Computed values

Compound, Symmetry, System, experimental value, Functional, Remark, net magnetic moment μ [μB/atom]
orthorhombic Mn4Ni2PdPt, No. 65, pressurized to 10 GPa, -, r2SCAN, -, 2.03
triclinic C30H15IN9, No. 1, pressurized to 2 GPa, -, HSE06+D3(BJ), "doubtful: a missing or small moment may come from starting with too little spin, or none", 0.00
TiCoPtZn, F-43m, on the lattice of TiCoNiZn, -, MS2, -, 0.25
hexagonal CuGdSi, No. 194, -4.5% isotropic strain within the (10-10) plane, "unstrained CuGdSi (AlB2 type, P6/mmm): saturation moment per atom = 2.3 μB", PBEsol, -, 2.35
GdLi2Au3, P4/mmm, -, -, PBEsol, -, 1.19
orthorhombic CoCu2GaSe4, No. 42, ++− spin pattern, -, LDA, -, 0.08
monoclinic Al2Co3Ni, No. 8, -1.6% isotropic strain within the (100) plane, -, PBEsol, -, 0.39
monoclinic C2CoGd, No. 9, -, -, rMS-RPBEl, -, 1.76
trigonal CGd2N2O2, No. 164, lattice fixed to that of Nd2CN2O2, -, PBEsol, -, 2.00
trigonal CoPt, No. 164, -, "CoPt (tetragonal, P4/mmm): saturation moment per atom = 1.18 μB", PBEsol+SOC, -, 1.03
MoCoPt2, P4/mmm, -, -, AM05+SOC, -, 0.28
AgFe2SbTe4, Fmm2, -, -, r2SCAN, not the ground state, 0.91
FeCo9Ni2, P3m1, -, -, r2SCAN, -, 1.63
cubic AlCo2Ni, No. 225, uniaxial strain ∥ [111]: +1.6%, -, WC, -, 0.59
CuP2MoSe6, C2, -, -, HSE06, -, 0.30
rhombohedral CuGaInO4, No. 160, -, -, rVV10, -, 0.15
inverse Heusler CoGeMn2, -, "(001)-plane biaxial strain: -2.25%, cell clamped out of plane", "unstrained CoGeMn2 (F-43m): saturation moment per atom = 0.7475 μB (polycrystal, 5 K, SQUID)", r2SCAN-L, doubtful, 0.75
tetragonal CuDyGe2Ni, No. 119, uniaxial strain ∥ [100]: -4.5%, -, PBEsol, -, 0.95
MnReIr8, P4/m, spins 120° spiral, -, PBEsol, -, 0.00
Co4Cu3, I4/mmm, "-3% uniaxial strain along [100], other dimensions held", -, PBEsol, -, 0.84
tetragonal Cr2LaSi2, No. 139, uniaxial strain ∥ [110]: +0.8%, -, PBEsol, -, 0.00
tetragonal Co3Ni2, No. 123, +1.5% isotropic strain within the (110) plane, "unstrained Co0.6Ni0.4 (alloy, Fm-3m): saturation moment per atom = 1.33 μB", HSE06, -, 1.41
orthorhombic O4VW, No. 26, lattice fixed to that of TiVO4, -, PBEsol, -, 0.30
orthorhombic CNdPRu2, No. 63, -, -, PBEsol+SOC, -, 0.63
NiPd4In, Cmmm, -, -, PBEsol, -, 0.11
hexagonal close-packed Ni, -, -1% isotropic strain within the (10-10) plane, "unstrained Ni (fcc, Fm-3m): saturation moment per atom = 0.6 μB", PBEsol, -, 0.59
tetragonal Co2Fe3Pd2, No. 107, -, -, PBEsol, -, 1.75
tetragonal Fe3NbTa2, No. 123, -, -, PBEsol, -, 0.44
monoclinic CoLiNaS2, No. 8, -, -, r2SCAN+rVV10, -, 0.00
tetragonal CuFe2MoPt4, No. 123, +1.5% isotropic strain within the (001) plane, -, PBEsol, -, 0.86
tetragonal Al6BaMn, No. 123, -, -, r2SCAN, -, 0.41
tetragonal CoFe3NiPt, No. 99, -, -, PBEsol, -, 1.84